[r²SCAN+D3(BJ)] WMoTeSSe₂ in Pm: calculated band gap = 0.84 eV
[hybrid DFT (HSE06)] 2H-WSSe: calculated band gap = 1.48 eV [measured: WSSe (P3m1): optical gap 1.89 eV (film, 1 layer, 4 K, reflectance contrast and photoluminescence)]
[DFT (PBEsol)] yttrium niobate in P2₁: calculated band gap = 2.61 eV [measured: YNbO4 (monoclinic fergusonite, C2/c): band gap 4.56 eV (powder, 300 K, diffuse reflectance)]
[PBE0@PBE] 3C-gallium phosphide, (110) facet, 3.9 Å thick: calculated band gap = 3.33 eV [measured: bulk GaP (F-43m): band gap 2.26 eV (approximate)]
[HSE06@PBE] rocksalt sodium bromide, (110) facet, 4.2 Å thick: calculated band gap = 5.00 eV [measured: bulk NaBr (rock-salt, Fm-3m): band gap 7.5 eV (approximate)]
[hybrid DFT (HSE06)] Cs₂AgInBrCl₅ in I4mm: calculated band gap = 2.00 eV
[HSE06@PBE] ordered In₀.₅Ga₀.₅Se in P6₃mc: calculated band gap = 1.06 eV
[hybrid DFT (HSE06)] Sb₂Se₂Te in R-3m, two-dimensional (2D) nanosheet, 1L: calculated band gap = 1.23 eV
[DFT (LDA)] SbInSeTe₂ in R3m, two-dimensional (2D) nanosheet, 2 monolayers (remark: doubtful: the gap is so narrow that the bands may be crossed or inverted): calculated band gap = 0.14 eV
[DFT (PBEsol)] MnCoPtNi in Pmm2, (110) facet, 4.3 Å thick: calculated band gap = 0.00 eV
[DFT (PBE)] tantalum nitride, (11-20)-cut slab, thickness ~7 Å, Nb replacing the outermost Ta atoms: calculated band gap = 0.00 eV
[DFT (r2SCAN)] fcc Yb in Fm-3m, (001) surface, 10.7 Å film (remark: 4f levels left out): calculated band gap = 0.00 eV [measured: bulk Yb (Fm-3m): band gap 0 eV (a metal, no gap)]
[DFT (LDA)] niobium arsenide in I4₁md, (110) facet, 4.8 Å thick: calculated band gap = 0.00 eV [measured: bulk NbAs (I41md): band gap 0 eV (metallic, no gap)]
[rSCAN] c-silicon, (110) facet, 7.7 Å thick hydrogen-passivated film: calculated band gap = 1.43 eV [measured: bulk Si (cubic, Fd-3m): band gap 1.12 eV (298 K)]
[PBE+rVV10L] CaNiZnP₂ in I-4m2, (100) facet, 3.9 Å thick: calculated band gap = 0.00 eV
[PBEsol0] InScAl₂O₆ in P2₁/c: calculated band gap = 4.12 eV